| formula | symmetry | system | functional | remark | result | expt. |
|---|---|---|---|---|---|---|
| alpha-CW2 | P-3m1 | - | r2SCAN | - | bulk modulus 331 GPa | - |
| Cd4GeSiO8 | P2/m | on the lattice of Cd4SnSiO8 | r2SCAN | - | mean distance to the nearest neighbour 2.007 Å; mean distance from the Ge site to its 6 nearest neighbours 1.964 Å | - |
| Pb6Se5 | C2/m | - | HSE06 | doubtful: it includes the strain energy of another functional's geometry | formation energy -0.4 eV/atom | - |
| LaY₃Ag₂ | P4/mmm, #123 | +1.2% uniaxial strain along [110] | BEEF-vdW | - | density of states within about 0.2 eV of the Fermi level 1.277 states/eV per atom; energy relative to the unstrained cell 0.733 meV/atom; uniaxial stress, positive in tension 0.694 GPa | - |
| PtCu₃ | Pmm2, #25 | - | PBEsol | - | lattice constant a 2.736 Å; lattice constant b 4.213 Å; lattice constant c 4.352 Å; density 12.77 g/cm³; mean distance to the nearest neighbour 2.559 Å; shortest distance from Cu to its first shell of neighbours 2.550 Å | - |
| SnSSe | Ima2, #46 | - | PBEsol+D3 | doubtful: it relaxed to a cell whose proportions differ from the given one's by over 8% | calculated band gap 1.1 eV | SnSSe (alloy, P-3m1): band gap 1.59 eV (nanostructure, diffuse reflectance) |
| SrMg₂PbGe | I4mm, #107 | - | PET-MAD-S 1.6 (machine-learned potential) | without LO-TO splitting | highest zone-center phonon 267 cm-1 | - |
| B2 nickel titanium | Pm3̄m, #221 | - | r2SCAN | - | density 6.633 g/cm³; mean distance to the nearest neighbour 2.588 Å; lattice constant a 2.988 Å; shortest distance from Ni to another atom 2.588 Å | density 6.45 g/cm³ (austenite, typical value for wire), a = 3.013 Å (CsCl type (B2)) |
| FeCo₄Pt | P6/mmm, #191 | - | PET-OMat-S (machine-learned potential) | - | bulk modulus 180 GPa | - |
| KLaSn₂O₆ | I4̄2m, #121 | -2% biaxial strain in the (001) plane | r2SCAN | - | volume 13 Å³/atom | - |
| LiCd₂InTe₄ | I4̄2m, #121 | - | r2SCAN | - | elastic constant C33 44.58 GPa; elastic constant C44 18.73 GPa; Poisson's ratio (Hill average) 0.323; longitudinal speed of sound in a polycrystal 3.102 km/s; transverse speed of sound in a polycrystal 1.585 km/s; elastic Debye temperature 163.1 K | - |
| TiNi₆Al | Pmm2, #25 | - | vdW-DF-C09 | - | formation energy -0.4 eV/atom | - |
| ScIn₃AlN₅ | Imm2, #44 | - | PBEsol | - | calculated band gap 0.5 eV | - |
| Co₃Pd₂ | P4/mmm, #123 | - | MACE-MPA-0 (machine-learned potential) | - | elastic constant C44 120.0 GPa; Poisson's ratio (Hill average) 0.293; longitudinal speed of sound in a polycrystal 5.391 km/s; transverse speed of sound in a polycrystal 2.919 km/s; elastic Debye temperature 413.1 K | - |
| Pb₃Zn₃SeTe₅ | Cm, #8 | - | MACE-MPA-0 (machine-learned potential) | doubtful: it relaxed to a cell whose proportions differ from the given one's by over 8%; without LO-TO splitting | highest zone-center phonon 224 cm-1 | - |
| FeSeO | P2₁/c, #14 | +1.2% biaxial strain in the (100) plane | HSE06 | doubtful: the k-points may have missed a band edge, or a crossing of bands | calculated smallest direct gap 3.062 eV | - |
| L12 uranium trialuminide | - | - | LDA | not the ground state | lowest optical phonon at the zone centre (negative if imaginary) 188.5 cm⁻¹ | - |
| MoSn2S2Se4 | P3m1 | - | LDA | doubtful: it includes the strain energy of another functional's geometry | formation energy -0.3 eV/atom | - |
| Ba2ZnO3 | P-3m1 | - | HSE06 | - | volume 17 Å³/atom | Ba2ZnO3 (C2/c): volume 17.36 Å³/atom (diffraction) |
| LaEuAg2Cu2Ge4 | C222 | - | r2SCAN | - | longitudinal speed of sound in a polycrystal 4.368 km/s; transverse speed of sound in a polycrystal 2.451 km/s; elastic Debye temperature 302.0 K | - |
| CrCoPt₆ | P4mm, #99 | +2% biaxial strain in the (001) plane, other dimensions held | PET-OMat-S (machine-learned potential) | - | energy relative to the unstrained cell 13.95 meV/atom; mean in-plane stress, positive in tension 7.388 GPa | - |
| inverse perovskite Sc₃InN | - | +1% uniaxial strain along [001] | mBEEF | - | reflectance at 589 nm 45.76 %; refractive index at 589 nm 3.733; extinction coefficient at 589 nm 2.264; refractive index at 193 nm 1.126; extinction coefficient at 193 nm 2.043 | - |
| HfNiGa | P6̄2m, #189 | +3% uniaxial strain along [0001], other dimensions held | r2SCAN | doubtful: the k-mesh, or the interpolation on it, may be too coarse | energy relative to the unstrained cell 8.819 meV/atom; uniaxial stress, positive in tension 5.784 GPa | - |
| Zr₂NbSb | P4/mmm, #123 | - | PET-OMat-S (machine-learned potential) | - | bulk modulus 115 GPa | - |